How well do first-principles methods describe Sr5Al2F16 (Ccce)?

Volume. Experiment gives 14.28 Å³/atom (diffraction). Calculations give 14.25 Å³/atom with r²SCAN and 14.04 Å³/atom with r²SCAN+rVV10.